| crystal | symmetry | case | theory | remark | cell volume per atom [A^3/atom] | experiment |
|---|---|---|---|---|---|---|
| Co6Sn5Al | Cmmm | spins alternating (001) planes | DFT (r2SCAN) | - | 14.7 | - |
| ScAgHfS4 | Imma | -3% uniaxial strain along [010] | hybrid DFT (HSE06) | - | 21.7 | - |
| Pb3BeS2Se2 | R3m | - | DFT (PBEsol) | - | 23.7 | - |
| VCo2PdN | P4/mmm | - | PET-OMat-S (machine-learned potential) | - | 11.3 | - |
| wurtzite BeO | P63mc | -3.6% uniaxial strain along [1-100] | hybrid DFT (HSE06) | - | 6.7 | unstrained BeO (P63mc): volume 6.90 Å³/atom (diffraction) |
| ordered GaTe0.25Se0.75 | Pm | - | SevenNet-0+D3(BJ) (machine-learned potential) | - | 25.9 | - |
| ZnHg2S3 | Cc | - | Stillinger-Weber (force field) | - | 23.2 | - |
| Zr3PdNi3Bi4 | Pm | - | SOGGA | - | 20.0 | - |
| Sn2ZrS4Te2 | P-3m1 | at 2 GPa | DFT-LDA | - | 22.7 | - |
| Fe2CoAlC | P4/mmm | - | DFT (r2SCAN) | doubtful | 10.8 | - |
| Mg2Pt2ZnIn | P-4m2 | at 4 GPa | DFT (PBEsol) | - | 18.8 | - |
| V12GeAs3 | Fm-3 | - | vdW-DF3-opt2 | - | 13.0 | - |
| AlIr2Cu21 | P2/m | - | DFT (r2SCAN) | - | 11.8 | - |
| NbS (niobium monosulfide) | P-6m2 | -1% biaxial strain in the (10-10) plane | r2SCAN+rVV10+SOC | - | 15.3 | unstrained NbS (P-6m2): volume 15.55 Å³/atom (diffraction) |
| Cr2W5 | C2/m | - | DFT (r2SCAN) | - | 14.7 | - |
| TaAg | P4/mmm | - | hybrid DFT (HSE06) | - | 17.4 | - |
| HfTi2PdNi3As4 | Pm | - | HSE03 | - | 15.5 | - |
| La6GeSb2 | Amm2 | - | DFT (r2SCAN) | - | 32.0 | - |
| La2S2HF | P-6m2 | - | DFT (PBEsol) | - | 18.2 | - |
| Nb4Ga3 | P6/mmm | - | mBEEF | - | 16.1 | - |
| Nb3Mn | P4/nmm | - | HSE12 | not the ground state; doubtful | 17.8 | - |
| Si2SSe3 | Cm | - | r2SCAN+D3(BJ) | - | 27.2 | - |
| Pb3ZrTiRuO9 | Amm2 | +1.2% biaxial strain in the (100) plane | DFT (PBEsol) | - | 13.1 | - |
| Zr3SiAs | Cmcm | - | DFT (PBEsol) | - | 20.3 | - |